Simulation summary

Al₅P₃N₂(112̄0) slab in R3m, slab thickness = 7.2 Å by DFT (PBEsol) (remark: doubtful: it includes the strain energy of another functional's geometry) -> surface formation energy 0.66 J m-2
IrPtCoAl3 in P4mm by DFT (PBEsol) -> ΔEf -0.83 eV per atom
SiGeC₂ in P4/mmm by DFT (PBE) -> D_calc 5.446 g/cm3, average nearest-neighbour interatomic distance 2.119 Å, average distance from Ge to its 6 nearest neighbors 2.119 Å, average distance from Si to its 6 nearest neighbors 2.119 Å
IrCoGeSi in P21 by MACE-MPA-0 (machine-learned potential) -> mean atomic volume 12.9 Å3/atom
CdMg₃Se₄ in P4̄3m by DFT (PBE) -> mean atomic volume 27.6 Å3/atom
Al₃NPAs(112̄0) slab in P3m1, slab thickness = 7.3 Å by rSCAN -> calculated band gap 1.68 eV
CoSnO₃ (cobalt metastannate) in R3̄ by DFT (PBE) (remark: doubtful) -> electronic DOS in a window of about ±0.4 eV centered on the Fermi energy 0.240 states/eV per atom, spin polarisation near the Fermi level -96.69 %
HfTiSSe₃ in P3m1, point defect As_{Se} (site 3 of 3), 1 in every 12 substituted by PBE+D3(BJ) -> substitution energy 1.60 eV
NiAg, (110)-oriented film, thickness of about 8 Å, with substitution of the outermost Ag by Au by DFT (PBEsol) -> average nearest-neighbour interatomic distance 2.568 Å, thickness d from the bottommost to the topmost atom 6.641 Å, dNN between a substituted site and the rest of the film 2.544 Å
monoclinic silver(I) carbonate(001) slab, slab thickness = 5.0 Å by DFT (PBE) -> calculated band gap 1.50 eV [measured: bulk Ag2CO3 (monoclinic, P21/m): band gap 2.36 eV (powder, UV-vis diffuse reflectance)]
wurtzite aluminum nitride(101̄0) slab, slab thickness = 13.5 Å by revTPSS -> valence band maximum below the vacuum level 5.66 eV [measured: AlN (P63mc): ionisation energy 9.5 eV (air-exposed epitaxial film, unchanged after sputter and anneal, synchrotron ARUPS)]
ZnGePAs in R3m by SevenNet-0 (machine-learned potential) -> minimum optical phonon frequency ω_min at the Γ point (imaginary modes negative) 61.30 cm^-1